First-principles data

As measured, Al2O3 (phase not stated) has a static permittivity of 9.8 (ceramic). r²SCAN predicts that Al2O3 in C2/m has a total (electronic + ionic) dielectric constant of 7.9. B3LYP gives CaGe3Se4 in P1, no. 1 a total (electronic + ionic) dielectric constant of 15.3. r²SCAN gives AsCaF2Sc in P63mc, no. 186 a total (electronic + ionic) dielectric constant of 17.8. Experiment gives LiH (Fm-3m) a static permittivity of 12.9 (table mostly at 300 K). r²SCAN predicts that lithium hydride in P63/mmc, no. 194 has a total (electronic + ionic) dielectric constant of 10.0. r²SCAN gives CMgN3Sc in R3m, no. 160 a total (electronic + ionic) dielectric constant of 14.7. Experiment gives BaSiO3 (P212121) a static permittivity of 11.1 (polycrystal, 92.4% dense, Hakki-Coleman resonator). r2SCAN0 predicts that orthorhombic barium metasilicate has a total (electronic + ionic) dielectric constant of 11.6. r²SCAN gives scandium niobate in I41md, no. 109 a total (electronic + ionic) dielectric constant of 105.9. HSE predicts that As4Br2Cl4F7K3O in P1, no. 1 has a total (electronic + ionic) dielectric constant of 10.1.